{"formula": "NaO3", "sg": "P21", "case": "+1% uniaxial strain along [001]", "xc": "HSE06", "remark": "doubtful: it relaxed to a cell whose proportions differ from the given one's by over 8%", "V/N [A^3/atom]": 14, "measured": "unstrained NaO3 (Imm2): volume = 13.33 Å³/atom (diffraction)"}
{"formula": "magnesium zinc cadmium sulfide Mg₄ZnCdS₆", "sg": "C2/m", "case": "P = 5 GPa", "xc": "PET-OMAD-S (machine-learned potential)", "V/N [A^3/atom]": 17}
{"formula": "SrMg₄Sc intermetallic", "sg": "F4̄3m", "case": "+2.4% strain applied along the [110] axis", "xc": "r2SCAN", "V/N [A^3/atom]": 27}
{"formula": "Ir₂ZnAl intermetallic", "sg": "I4/mmm", "xc": "N12", "V/N [A^3/atom]": 13}
{"formula": "sodium hafnium oxide Na₂HfO₃", "sg": "C2/c", "xc": "r²SCAN+D3(BJ)", "V/N [A^3/atom]": 14}
{"formula": "CaY2InC", "sg": "P4/mmm", "xc": "LDA", "V/N [A^3/atom]": 23}
{"formula": "Ga2AlSb3", "sg": "I-4m2", "xc": "PBEsol", "V/N [A^3/atom]": 29}
{"formula": "lithium zirconium rhodium germanide LiZrRhGe", "sg": "F4̄3m", "xc": "r2SCAN", "V/N [A^3/atom]": 15}
{"formula": "titanium silicide TiSi", "sg": "P4/mmm", "xc": "PET-OMAD-S (machine-learned potential)", "V/N [A^3/atom]": 15}
{"formula": "Li₄Mg₂Cd₂BiSb₃", "sg": "Fmm2", "xc": "r2SCAN", "V/N [A^3/atom]": 25}
{"formula": "Au₂AgZn intermetallic", "sg": "P4/mmm", "case": "P = 6 GPa", "xc": "r2SCAN", "V/N [A^3/atom]": 16}
{"formula": "C₃Si₇", "sg": "Imm2", "xc": "PBEsol", "V/N [A^3/atom]": 14}
{"formula": "HgSe", "sg": "Pmmn", "xc": "Stillinger-Weber (force field)", "V/N [A^3/atom]": 32, "measured": "HgSe (F-43m): volume = 28.15 Å³/atom (diffraction)"}
{"formula": "WMoS₃Se", "sg": "Cm", "xc": "HSE06+D3(BJ)", "V/N [A^3/atom]": 17}
{"formula": "Ti₃Ir₂CoAl₃ intermetallic", "sg": "P6̄2m", "xc": "mBEEF", "V/N [A^3/atom]": 14}
{"formula": "Ti₃MoW₂Ge₂Si", "sg": "Amm2", "xc": "MACE-MPA-0 (machine-learned potential)", "V/N [A^3/atom]": 16}